Calculated properties

crystal  symmetry  case  theory  remark  result  observed
cubic BaCaTi2O6  #225  +1.5% biaxial strain in the (111) plane, other dimensions held  DFT (r2SCAN)  doubtful: the result may have an error that comes from the set-up or the analysis  effective mass of electrons 0.64 m₀  -
tetragonal Ca2H2ClBr  #99  -  GW (G₀W₀@PBE)  -  calculated energy gap 6.30 eV  -
orthorhombic WMo2  #69  +1.5% biaxial strain in the (001) plane, other dimensions held  SevenNet-l3i5 (machine-learned potential)  -  lowest zone-centre optic mode frequency (negative when imaginary) 71.68 1/cm  -
rhombohedral Li2Ca4ZnCd  #166  -  PBE+D3  -  density of states within about 0.2 eV of the Fermi energy 0.971 states/eV per atom  -
CsCl-type cobalt aluminide  -  +0.75% uniaxial strain along [001]  MEAM (force field)  without LO-TO splitting  highest-frequency Γ mode without LO–TO splitting 302 1/cm  -
orthorhombic barium monogermanide  #63  -  DFT-LDA  -  unit-cell edge length a 4.938 Å; lattice parameter b 11.80 Å; c-axis length 4.175 Å; volumetric mass density 5.732 g/cm^3; average nearest-neighbor distance 2.967 Å  a = 5.057, b = 11.942, c = 4.299 Å (on the paper's own axes)
rhombohedral InGaPAs  #160  -  PET-OMat-S (machine-learned potential)  -  single-crystal elastic constant C44 30.06 GPa  -
HfZrS4  -  two-dimensional (2D) nanosheet, +2% uniaxial strain in its plane, at right angles to a shortest lattice vector  optB88-vdW  -  ionization potential (IP) 6.71 eV  -
orthorhombic Sc7GaN8  #65  -  DFT-LDA  -  volumetric mass density 4.803 g/cm^3; average nearest-neighbor distance 2.192 Å; unit-cell edge length a 6.217 Å; lattice parameter b 17.69 Å; c-axis length 3.122 Å; average Ga-site bond length (6 nearest neighbors) 2.186 Å  -
monoclinic GaAl3B2As6  #8  -  rSCAN  -  reciprocal of the direction-averaged inverse hole effective mass 0.235 m₀  -
MAX-phase niobium gallium carbide  -  -  DFT-LDA  -  density of states within about 0.2 eV of the Fermi energy 0.440 states/eV per atom  -
diaspore (HAlO2)  #62  -  MACE-MPA-0 (machine-learned potential)  -  ΔE_f -2.46 eV atom⁻¹  formation enthalpy = -2000 kJ/mol for Al2O3(H2O) (diaspore, 298 K)
monoclinic InGaAl2O6  #8  -1.5% biaxial strain in the (010) plane  DFT-LDA  -  reciprocal of the direction-averaged inverse hole effective mass 2.671 m₀; energy relative to the unstrained structure 5.265 meV atom⁻¹; mean in-plane normal stress in the tension-positive convention -5.421 GPa  -
tetragonal ZrTi3O8  #115  at 12 GPa  GFN1-xTB (tight binding)  -  effective mass of electrons 1.11 m₀  -
cubic Mn3Ni2Si  #227  +1% biaxial strain in the (001) plane  MACE-MPA-0 (machine-learned potential)  -  cell volume per atom 12.7 Å3/atom  -
tetragonal Sr2HfTiO6  #127  -  DFT (PBEsol)  -  ΔE_f -3.31 eV atom⁻¹  -
TiNiSi4  Amm2  -  DFT (r2SCAN)  -  cell volume per atom 13.2 Å3/atom  -
PtPdNi2Si4  Pm  -  RPBE  -  density of states within about 0.2 eV of the Fermi energy 0.312 states/eV per atom  -
orthorhombic CdTe5  #53  -0.5% uniaxial strain along [010]  PBE+D3(BJ)  -  cell volume per atom 30.8 Å3/atom  -
trigonal CdZnSe2  #156  -  r²SCAN+D3(BJ)  doubtful: it includes the strain energy of another functional's geometry  ΔE_f -0.73 eV atom⁻¹  -
hexagonal Ta2NbP3  #189  at 4 GPa  rSCAN  -  DOS at E_F 0.354 states/eV per atom  -
rhombohedral In4S3Se3  #155  -3.6% biaxial strain in the (10-10) plane, other dimensions held  DFT (PBE)  -  average nearest-neighbor distance 2.587 Å; shortest Se nearest-neighbour distance 2.617 Å; d_max from Se to its first coordination shell 2.820 Å  -
HFeO2  P-1  at 2 GPa  DFT (PBEsol)  -  cell volume per atom 8.5 Å3/atom  HFeO2 (Cmc21) at ambient pressure: volume = 9.32 Å³/atom (diffraction)
CoCuAl  P3m1  -  DFT-LDA  -  calculated energy gap 0.00 eV  -
NbWTi2O8  Pm  +1.2% biaxial strain in the (100) plane  DFT (PBEsol)  -  cell volume per atom 11.0 Å3/atom  -
trigonal Ga5AlP6  #156  -0.5% uniaxial strain along [1-100]  DFT (PBE)  doubtful  effective mass of electrons 0.17 m₀  -
SiGe  P3m1  -0.5% uniaxial strain along [1-100]  DFT (PBE)  -  cell volume per atom 22.0 Å3/atom  -
hexagonal Y2Mn2N3Cl3  #187  -  DFT (PBE)  -  density of states within about 0.2 eV of the Fermi energy 0.189 states/eV per atom; largest on-site spin moment 3.695 Bohr magnetons  -
Ag3Au5  I4/mmm  +1% biaxial strain in the (110) plane  DFT (PBEsol)  -  unit-cell edge length a 5.712 Å; c-axis length 8.280 Å; volumetric mass density 16.09 g/cm^3; average nearest-neighbor distance 2.856 Å; shortest Au nearest-neighbour distance 2.856 Å; d_max from Au to its first coordination shell 2.910 Å  -
hexagonal W2SSe3  #187  P-6m2 order with 15% unlike pairs  DFT-LDA  doubtful: it includes the strain energy of another functional's geometry  relative energy vs. the P-3m1 ordering with 20% heteroatomic pairs 1.071 meV atom⁻¹  -
tetragonal Mg3Cd2O5  #139  +2.4% biaxial strain in the (100) plane, other dimensions held  LAK  doubtful  reciprocal of the direction-averaged inverse hole effective mass 0.737 m₀  -
In4TeSe2S  -  two-dimensional (2D) nanosheet  WC  doubtful  ionization potential (IP) 5.62 eV  -